Computed values

DFT (r2SCAN) predicts that Pd9B [Cm] has an enthalpy of formation of -0.11 eV per atom. HSE06+D3 predicts that CdIn2Te2O10 [P42/mnm] has a calculated smallest valence-to-conduction band separation at the same k-point of 2.41 eV, a volumetric mass density of 6.88 g cm⁻³ and an E_hull (compound itself excluded from the hull) of 54 meV atom⁻¹. In experiments on TiRh3 (Pm-3m), the volume is 13.96 Å³/atom (diffraction). DFT (r2SCAN) predicts that cubic TiRh3 [Pm-3m, cubic] has an atomic volume of 13.9 A^3/atom. DFT (r2SCAN) predicts that CdZrMo2S6 [P63/m] has an atomic volume of 20.1 A^3/atom. Experiment gives KEuO2 (R-3m) a density of 5.47 g/cm³ (α-NaFeO2 type, powder, directly measured, not X-ray density). DFT (r2SCAN) predicts that rhombohedral KEuO2 [R-3m, rhombohedral] has a volumetric mass density of 5.49 g cm⁻³, an E_hull (compound itself excluded from the hull) of -162 meV atom⁻¹ and a cohesive energy Ec of 4.74 eV per atom. r2SCAN predicts that 4H-SiC with aluminum and arsenic doping concentrations of 10^18.4 and 10^20 cm⁻³, respectively, annealed at 2050 °C after growth at 2050 °C with an anion share of 1 and a hydrogen pressure of 10^−1 bar (remark: hydrogen from H2 or its compound with the anion, whichever gives it the lower chemical potential; an upper limit) has a log₁₀(p/cm⁻³) of 0.0000. DFT (r2SCAN) predicts that the (100) surface of bowieite (rhodium sesquisulfide) has an E_surf of 0.83 J/m2. B3LYP-D3(BJ) saddle energies with OrbMol vibrations in Eyring rates predicts that HF with trifluoroacetic acid, 200 °C, 3000 Pa (remark: the pressure is the additive's, beside 1,000 Pa of HF) has a share of the nitride etch rate (ER) from the helper molecule of 0.98 and a log₁₀ S (selectivity for nitride) of 5.51.